Calculated properties

| Crystal | Space group | System | Method | Remark | Result | expt. |
|---|---|---|---|---|---|---|
| VWIrCu | Pmmm | - | HSE | - | polycrystalline shear wave velocity 2.786 km s⁻¹; Debye temperature derived from elastic moduli 389.6 K | - |
| TiCoAl | I4mm, #107 | -0.5% uniaxial strain along [001] | WC | - | density of electronic states g(E) within roughly 0.2 eV on either side of the Fermi level 0.963 states/eV per atom; avg. Fermi velocity v_F 2.220 10⁵ m/s | - |
| wurtzite zinc telluride | - | -0.75% uniaxial strain along [11-20] | GLLB-SC | - | theoretical direct gap E_g,dir 1.960 eV | ZnTe (P63mc): band gap = 2.3 eV (nanostructure, micro-photoluminescence of single nanowires at room temperature) |
| L12 NiAu₃ | - | - | r2SCAN+SOC | doubtful | density of electronic states g(E) within roughly 0.2 eV on either side of the Fermi level 0.615 states/eV per atom | - |
| niobium diselenide | P6₃/mmc, #194 | - | PET-OMAD-S (machine-learned potential) | - | average volume per atom 24.2 Å³/atom | volume = 21.44 Å³/atom (diffraction) |
| TiIr₇ | Fm3̄m, #225 | - | OFR2 | - | average volume per atom 14.1 Å³/atom | - |
| RuNbCN | Amm2, #38 | - | r²SCAN | - | density of electronic states g(E) within roughly 0.2 eV on either side of the Fermi level 0.488 states/eV per atom | - |
| CaCu₂SiS₄ | I4̄2m, #121 | - | GGA-PBEsol | - | average volume per atom 19.1 Å³/atom | - |
| Sr₃Ti₂SnO₉ | P3̄m1, #164 | - | GGA-PBEsol | - | average volume per atom 12.3 Å³/atom | - |
| Li₂PbBr₄ | C2/m, #12 | - | AM05 | - | electron band mass 0.49 m_0 | - |
| Na₂YBiTe₃Se | Pm, #6 | +1% biaxial strain in the (010) plane | GGA-PBEsol | - | wavenumber of the lowest-lying optical phonon at the Brillouin zone centre (negative if imaginary) 41.43 cm^-1; mean clamped-ion dielectric constant 9.475; mean long-wavelength refractive index 3.078 | - |
| YAgAs | P6₃/mmc, #194 | - | r²SCAN | - | wavenumber of the lowest-lying optical phonon at the Brillouin zone centre (negative if imaginary) 58.19 cm^-1 | - |
| MnLi5 | Cmmm | on the lattice of MnPt5 | HSEsol | - | magnetic moment per atom 0.69 μB per atom | - |
| Ti₃In₂ | R3̄m, #166 | - | GGA-PBEsol | - | E_f -0.14 eV atom⁻¹ | - |
| WSi | P2₁3, #198 | - | GGA-PBEsol | without LO-TO splitting | top zone-centre optical mode 447 cm^-1 | - |
| ordered SrBr₀.₅Cl₁.₅ | P4̄m2, #115 | - | GGA-PBEsol | - | static ε_r 8.3 | - |
| LuAt3 | Cmcm | on the lattice of LaAt3 | HSE06+D3(BJ) | without LO-TO splitting | top zone-centre optical mode 120 cm^-1 | - |
| NbMo2 | Fd-3m | - | SevenNet-l3i5 (machine-learned potential) | - | B_0 246 GPa | - |
| RbKBaSrI₆ | R3, #146 | - | GGA-PBEsol | without LO-TO splitting | top zone-centre optical mode 119 cm^-1 | - |
| BaLaIn₂ | P4/mmm, #123 | - | HSE | - | density of electronic states g(E) within roughly 0.2 eV on either side of the Fermi level 0.513 states/eV per atom; avg. Fermi velocity v_F 5.508 10⁵ m/s; G_Hill 18.44 GPa; Young's modulus E in the Hill approximation 46.85 GPa; elastic tensor component C11 44.02 GPa; elastic tensor component C12 28.79 GPa | - |
| Nb4MoN5 | Amm2 | - | GGA-PBEsol | - | density of electronic states g(E) within roughly 0.2 eV on either side of the Fermi level 0.271 states/eV per atom; G_Hill 231.1 GPa; Young's modulus E in the Hill approximation 567.4 GPa; VRH Poisson's ratio 0.228; v_L (polycrystal) 8.776 km s⁻¹; polycrystalline shear wave velocity 5.211 km s⁻¹ | - |
| SnSc₂Te₄ | R3̄m, #166 | - | DFT-LDA | - | electron band mass 0.97 m_0 | - |
| CaPd₃B | P4mm, #99 | +3% shear strain between [001] and [110] | r²SCAN | without LO-TO splitting | top zone-centre optical mode 523 cm^-1 | - |
| AlFeO₃ | Amm2, #38 | - | mBEEF | not the ground state; doubtful | E_f -2.34 eV atom⁻¹ | - |
| C40 CrSi2 | P6222 | -3.6% uniaxial strain along [0001], other dimensions held | DFT-LDA | - | theoretical direct gap E_g,dir 0.450 eV | unstrained CrSi2 (P6222): smallest direct gap = 0.67 eV (optical absorption) |
| kesterite silver zinc tin sulfide | - | - | DD-r2SCANH | - | theoretical direct gap E_g,dir 1.885 eV | - |
| SrAl | I4/mmm | - | HSE | - | density of electronic states g(E) within roughly 0.2 eV on either side of the Fermi level 0.578 states/eV per atom | - |
| Mo₂RhCo | Pmmm, #47 | +1.2% uniaxial strain along [001] | GGA-PBEsol | - | average volume per atom 13.5 Å³/atom | - |
| MgGeP2 | I-42d | +2.4% uniaxial strain along [001], other dimensions held | r²SCAN | - | elastic strain energy 3.397 meV atom⁻¹; σ (uniaxial, tension positive) 2.046 GPa | - |
| LaCuSnS3 | P21/m | - | r²SCAN | doubtful: it relaxed to a cell whose proportions differ from the given one's by over 8%; without LO-TO splitting | top zone-centre optical mode 301 cm^-1 | - |
| Si₂Sb₂Te₃Se₃ | P1, #1 | - | r2SCAN+D3(BJ) | - | average distance between each Se atom and its closest neighbour 2.281 angstrom | - |
| PbZn₃SSe₃ | P3m1, #156 | on the lattice of CdZn3SSe3 | MACE-MPA-0 (machine-learned potential) | without LO-TO splitting | top zone-centre optical mode 302 cm^-1 | - |